Simulation summary

magnesium cadmium mercury sulfide MgCdHgS₃ [P3m1, trigonal] by PET-OMAD-S (machine-learned potential) => formation energy from the elements -0.74 eV atom⁻¹
Rb-In compound RbIn [Fd-3m, cubic] by PET-OMat-S (machine-learned potential) => formation energy from the elements 0.01 eV atom⁻¹
zirconium scandium cobalt silicide ZrScCo₄Si₄ [Cmmm, orthorhombic] by vdW-DF => formation energy from the elements -0.67 eV atom⁻¹
ordered Al₀.₇₅Ga₀.₂₅P [P-43m, cubic] by r²SCAN (remark: doubtful: it includes the strain energy of another functional's geometry) => formation energy from the elements -0.69 eV atom⁻¹
Y-Ti-Ga compound YTiGa [P4/nmm, tetragonal] by LDA => formation energy from the elements -0.44 eV atom⁻¹
double perovskite Ba₂InNbO₆ by GGA-PBEsol => formation energy from the elements -2.75 eV atom⁻¹
B2 RuAl [Pm-3m] by optB86b-vdW => formation energy from the elements -0.62 eV atom⁻¹ [observed: formation enthalpy = -120 kJ/mol]
Ti-Nb-Mo-Al compound TiNbMoAl₅ [P4/mmm, tetragonal] by GGA-PBEsol => formation energy from the elements -0.28 eV atom⁻¹
SrCu2Si2 [I4/mmm] by LDA => formation energy from the elements -0.42 eV atom⁻¹
NaZnN [F-43m] by WC => formation energy from the elements 0.23 eV atom⁻¹
MoSi₃C₄ [P3m1, trigonal] by GGA-PBEsol => formation energy from the elements 0.01 eV atom⁻¹
ordered NbZr₀.₅Ti₀.₅N₂ [P4mm, tetragonal] by SevenNet-l3i5 (machine-learned potential) => formation energy from the elements -1.31 eV atom⁻¹
NbCu [P63/mmc] by r²SCAN => formation energy from the elements 0.57 eV atom⁻¹
zirconium niobium molybdenum carbide ZrNbMoC₂ [R3m, rhombohedral] by LDA => formation energy from the elements -0.58 eV atom⁻¹
Ta-Ir-Rh compound TaIrRh₂ [P4/mmm, tetragonal] by GGA-PBE => formation energy from the elements -0.64 eV atom⁻¹
Ni-Cu-Al compound NiCuAl₂ [P4/mmm, tetragonal] by GGA-PBE => formation energy from the elements -0.44 eV atom⁻¹
ordered Ga₀.₅Al₀.₅As [R-3m, rhombohedral] by GGA-PBEsol => formation energy from the elements -0.13 eV atom⁻¹
hafnium phosphide HfP₂ [P6/mmm, hexagonal] by r²SCAN => formation energy from the elements -0.17 eV atom⁻¹
zirconium tantalum carbide ZrTa₂C₃ [I4/mmm, tetragonal] by r²SCAN => formation energy from the elements -0.85 eV atom⁻¹
ordered Sc₀.₅In₀.₅N [R3m, rhombohedral] by vdW-DF-cx => formation energy from the elements -1.06 eV atom⁻¹
rock salt LiI by SCAN => formation energy from the elements -1.48 eV atom⁻¹ [observed: formation enthalpy = -271 kJ/mol (cubic)]
Ti2AlN [P63/mmc] by GGA-PBE (remark: doubtful: it includes the strain energy of another functional's geometry) => formation energy from the elements -1.28 eV atom⁻¹
TiRu2Al [P4/mmm] by GGA-PBEsol => formation energy from the elements -0.74 eV atom⁻¹
zircon-type LuPO4 [I41/amd] by r²SCAN (remark: doubtful: it includes the strain energy of another functional's geometry) => formation energy from the elements -3.31 eV atom⁻¹ [observed: formation enthalpy = -1956 kJ/mol (powder, 298.15 K, oxide-melt solution calorimetry)]